compound & space group & system & method & remark & top optical phonon [cm-1] & experimental value \\
\hline
AcH$_{2}$ & Fm-3m & -0.75% strain applied along the [111] axis & SevenNet-l3i5 (machine-learned potential) & without LO-TO splitting & 914 & - \\
La$_{2}$ScAlO$_{6}$ & P4/mmm & pressurized to 5 GPa & DFT-PBEsol & without LO-TO splitting & 787 & - \\
C & - & sheet & DFT-r2SCAN & without LO-TO splitting & 1597 & - \\
CaAl$_{2}$SnO$_{6}$ & R32 & - & SevenNet-0 (machine-learned potential) & without LO-TO splitting & 742 & - \\
CaPbS2 & P4/mmm & on the lattice of CaPbSe2 & DFT-PBE & without LO-TO splitting & 148 & - \\
TaW & Cmme & - & DFT-PBEsol & without LO-TO splitting & 202 & - \\
CuAu-I ordered InGaAs$_{2}$ & P-4m2 & - & DFT (LDA) & without LO-TO splitting & 244 & - \\
galena (PbS) & Fm-3m & - & DFT-PBE & doubtful; without LO-TO splitting & 49 & highest zone-centre phonon 65 cm⁻¹ (at 300 K) \\
GaSb & P4/mmm & - & PET-OMAD-S (machine-learned potential) & without LO-TO splitting & 112 & GaSb (zinc blende, F-43m): highest zone-centre phonon 225.6 cm⁻¹ (Raman scattering) \\
AlYSc2O6 & P4/mmm & - & MACE-MPA-0 (machine-learned potential) & without LO-TO splitting & 604 & - \\
CoCuAg$_{2}$ & P4/mmm & - & EAM (force field) & without LO-TO splitting & 225 & - \\
InBN2 & P-4m2 & +1.5% uniaxial strain along [110] & DFT-PBE & without LO-TO splitting & 859 & - \\